* MnCdS2 [P-4m2], lattice parameters set to MnCoS2 values: vdW-DF-cx density of states within about 0.2 eV of the Fermi energy 0.763 states/eV per atom, mean carrier speed at the Fermi energy 2.476 10⁵ m/s, spin polarization around the Fermi energy -19.60 %, maximum spin magnetic moment on a single atom 3.636 μB
* Fe4Pt4Ni [I4/mmm], 4 GPa: DFT-PBEsol density of states within about 0.2 eV of the Fermi energy 1.041 states/eV per atom, spin polarization around the Fermi energy -47.90 %, maximum spin magnetic moment on a single atom 2.834 μB
* NbRh5 [Cmmm], -1.6% isotropic strain within the (010) plane: DFT-PBEsol density of states within about 0.2 eV of the Fermi energy 0.818 states/eV per atom, elastic strain energy 11.12 meV/atom, half-trace of the in-plane stress tensor (compression negative) -7.790 GPa
* C2H8CdI2N4Se2 [P21/c]: r2SCAN+rVV10 (remark: doubtful: it includes the strain energy of another functional's geometry) formation enthalpy -0.36 eV per atom
* RbMgBiCl6 [P312]: MACE-MPA-0 (machine-learned potential) C44 4.63 GPa, Hill-averaged Poisson ratio 0.312, isotropic aggregate V_P 2.646 km/s, transverse sound velocity v_t of the polycrystalline aggregate 1.383 km/s, Debye temperature from elastic constants 142.0 K
* VCu8 [I4/mmm], lattice parameters set to VRh8 values: DFT-PBEsol density of states within about 0.2 eV of the Fermi energy 0.793 states/eV per atom, spin polarization around the Fermi energy 38.41 %, maximum spin magnetic moment on a single atom 2.119 μB
* La2Pd4Pt2Ga [C2/m]: vdW-DF3-opt2 (remark: doubtful: it includes the strain energy of another functional's geometry) formation enthalpy -0.86 eV per atom
* TiVGe [I4/mmm], [100]–[001] shear strain: +4.5%: DFT-r2SCAN mean nearest-neighbour distance 2.568 Å, minimum first-shell coordination distance d_min of Ge 2.570 Å, maximum distance from Ge to its first-shell neighbors 2.640 Å
* Hf2Zr2NbS10 [P3m1], +1% equibiaxial strain in (0001), other strain components zero: HSE06+D3(BJ) density of states within about 0.4 eV of the Fermi energy 0.129 states/eV per atom
* Cd2Hg2ZnSe3S2 [Cm], +2% biaxial strain in the (100) plane: Stillinger-Weber (force field) elastic strain energy 6.738 meV/atom, half-trace of the in-plane stress tensor (compression negative) 2.079 GPa
* BaAgPSe4 [I-4], on the lattice of BaAgPS4: mBJ median energy of optical excitations 5.937 eV
* WRu2Zn [Fm-3m]: HSEsol theoretical E_gap 0.00 eV
* Hf2Cu2AlSiAs2 [P-4m2]: PET-OMat-S (machine-learned potential) (remark: without LO-TO splitting) highest Γ-point phonon frequency 297 cm-1
* B4NAsSb2 [P3m1]: DFT-HSE06 theoretical E_gap 0.00 eV
* CBrN [R3m], on the lattice of CIN: HISS+SOC theoretical lowest direct bandgap 7.496 eV
* L10 PtFe, +1.6% isotropic strain within the (001) plane: MEAM (force field) (remark: not the ground state) volume 13.4 Å³ per atom; vs lab value: unstrained PtFe (P4/mmm): volume = 13.80 Å³/atom (diffraction)